Calculated properties

Task: estimate the PET-OMat-S (machine-learned potential) result for monoclinic lutetium oxide in C2/m, monoclinic.
Answer: mean atomic volume 12.8 Å³ per atom
Measurements on Lu2O3 (I213) find a volume of 13.94 Å³/atom (diffraction).

Q: What does DFT-PBEsol give for MgCdZn2 in I4/mmm, tetragonal?
A: The elastic constant C33 is 77.14 GPa, the elastic constant C44 is 11.25 GPa, the Drude ħω_p (rms average over x, y and z) is 9.324 eV, the ħω_p,ab is 9.180 eV, the bare c-axis plasma frequency ω_p,c is 9.605 eV and the direction-averaged ρλ is 7.887 10⁻¹⁶ Ω m².